How well do first-principles methods describe β-MgCl2 (P-3m1)?

Lattice constant a. Calculations give 3.607 Å with r2SCAN+D3(BJ), 3.62 Å with PBE+D3(BJ), 3.63 Å with rev-vdW-DF2 and 3.657 Å with rVV10. In the lab it is 3.641 Å (diffraction).

Lattice constant c. Calculations give 5.804 Å with rev-vdW-DF2, 5.796 Å with r2SCAN+D3(BJ), 5.848 Å with PBE+D3(BJ) and 5.786 Å with rVV10. Measurements give 5.927 Å (diffraction).

Volume. Calculations give 20.82 Å³/atom with DFT-LDA, 21.98 Å³/atom with vdW-DF3-opt2, 22.12 Å³/atom with rev-vdW-DF2, 22.68 Å³/atom with PBE+D3, 21.56 Å³/atom with PBEsol+D3, 21.91 Å³/atom with vdW-DF-C09, 22.2 Å³/atom with MACE-MPA-0+D3(BJ) (machine-learned potential), 21.96 Å³/atom with PET-MAD-S 1.6+D3(BJ) (machine-learned potential), 22.19 Å³/atom with PBE+D4, 22.57 Å³/atom with vdW-DF-cx, 22.26 Å³/atom with CHGNet 0.3.0+D3(BJ) (machine-learned potential), 21.45 Å³/atom with HSE06+D3, 22.5 Å³/atom with SevenNet-0+D3(BJ) (machine-learned potential) and 22.33 Å³/atom with rVV10. Experiment gives 22.68 Å³/atom (diffraction).